compound & symmetry & system & lab value & theory & calculated bandgap [eV] \\
\hline
cubic Nb₆AlSb & Pm3̄, No. 200 & +1.5% axial strain in the [111] direction & - & GGA-PBEsol & 0.00 \\
monoclinic hafnium dioxide & P2₁/c, No. 14 & - & band gap = 5.9 eV & HSE06@PBE & 5.86 \\